Simulation summary

Q: What does PET-MAD-S 1.6 (machine-learned potential) give for Pb2O3 (Cmcm) (+2% uniaxial strain along [100])?
A: The average volume per atom is 15.5 Å³ per atom.
When unstrained Pb2O3 (P21/c) is measured, the volume is 15.28 Å³/atom (diffraction).

Task: estimate the WC result for MoTeSe (P3m1, No. 156).
Answer: mean carrier speed at the Fermi energy 2.889 10⁵ m/s

Task: estimate the DFT (PBEsol) result for TiMo2Si6 (C222) (+1.5% shear strain between [010] and [001]).
Answer: D(E) averaged from about 0.2 eV below to about 0.2 eV above E_F 0.391 states/eV per atom, elastic strain energy 1.377 meV/atom and shear stress τ 2.166 GPa

Task: estimate the DFT (PBEsol) result for FeCu2 (Fm-3m).
Answer: average volume per atom 13.7 Å³ per atom

Q: What does vdW-DF-C09 give for InBNSb (P3m1, No. 156)?
A: The D(E) averaged from about 0.2 eV below to about 0.2 eV above E_F is 0.128 states/eV per atom.

Q: What does rSCAN give for Pb₃Hf₂SnO₉ (P4mm, No. 99)?
A: The theoretical bandgap is 2.81 eV.

Task: estimate the DFT (r2SCAN) result for a 2D slab of GaSe.
Answer: conduction band minimum below the vacuum level 3.58 eV

Task: estimate the DFT (PBE) result for FeNiGe (P6₃/mmc, No. 194) (+1.6% (112̄0) biaxial strain).
Answer: D(E) averaged from about 0.2 eV below to about 0.2 eV above E_F 0.812 states/eV per atom, spin polarisation of the electronic states near the Fermi level -47.46 %, maximum site-projected spin moment 2.351 μ_B, elastic strain energy -0.693 meV/atom and average in-plane normal stress (+ tensile, − compressive) 1.456 GPa

Task: estimate the DFT (PBE) result for Pd5CoSn2 (Pmm2) (at 2.5 GPa).
Answer: electronic density of states at the Fermi level N(E_F) 0.573 states/eV per atom, spin polarisation of the electronic states near the Fermi level -34.46 % and maximum site-projected spin moment 1.683 μ_B

Task: estimate the DFT (PBEsol) result for MgHg₃Zn₄S₈ (Pm, No. 6) (+0.75% [100] uniaxial strain).
Answer: unit-cell parameter a 6.891 Å, unit-cell edge length b 3.920 Å, c-axis length 12.97 Å, ρ_calc 5.421 g/cm3, ⟨d_NN⟩ 2.379 Å and minimum first-shell coordination distance d_min of Zn 2.308 Å

Q: What does DFT (PBEsol) give for PtGe3Se2Te2 (C2/m)?
A: The E_form is -0.10 eV/atom.

Task: estimate the AM05 result for ZrO2 (C2/m) (on the lattice of TiO2).
Answer: theoretical E_g^dir 3.851 eV
Measurements on unstrained ZrO2 (monoclinic, P21/c) find a smallest direct gap of 5.3 eV (electron energy loss spectroscopy).

Q: What does HSEsol give for Cd₆Se₅Te (R3, No. 146)?
A: The theoretical E_g^dir is 1.492 eV.

Task: estimate the DFT-LDA result for VCo₂Ge (Fm3̄m, No. 225) (remark: doubtful: it includes the strain energy of another functional's geometry).
Answer: E_form -0.25 eV/atom

Q: What does DFT (r2SCAN) give for Ba₄Fe₆ReO₁₆ (C2, No. 5)?
A: The maximum site-projected spin moment is 3.940 μ_B.

Task: estimate the PET-OMat-S (machine-learned potential) result for TaWCo6 (P-6m2).
Answer: bulk modulus 243 GPa

Q: What does PET-OMat-S (machine-learned potential) give for cubic SrTiO3 (Pm-3m) (+2% uniaxial strain along [001])?
A: The average volume per atom is 12.4 Å³ per atom.
Measurements on unstrained SrTiO3 (Pm-3m) find a volume of 11.91 Å³/atom (diffraction).

Q: What does MACE-MPA-0 (machine-learned potential) give for rhombohedral BiAlO₃ (remark: without LO-TO splitting)?
A: The highest phonon wavenumber at q = 0 (without LO–TO splitting) is 680 1/cm.

Task: estimate the DFT-LDA result for a 2D slab of InSe.
Answer: theoretical bandgap 1.24 eV

Task: estimate the PET-OMAD-S (machine-learned potential) result for In₂GaAlP₄ (P3m1, No. 156) (P3m1 ordered phase, 10% dissimilar pairs).
Answer: total energy with respect to the P3m1 configuration with 20% unlike-atom pairs -0.327 meV/atom

Q: What does DFT (PBE) give for ordered Zr₀.₆Ti₀.₄O₂ (I4/mmm, No. 139) (at 4.5 GPa) (remark: doubtful)?
A: The electron effective mass is 2.16 m_e.

Q: What does DFT (PBEsol) give for HfZrTi₂O₈ (Pm, No. 6)?
A: The theoretical bandgap is 3.32 eV.

Q: What does DFT (PBE) give for ordered Ga₀.₁₂₅Al₀.₈₇₅N (P3m1, No. 156) (at 4.5 GPa)?
A: The electron effective mass is 0.32 m_e.

Task: estimate the PET-MAD-S 1.6 (machine-learned potential) result for SrCaCd₄Bi₄ (P2/m, No. 10) (+3% (001) biaxial strain).
Answer: average volume per atom 33.1 Å³ per atom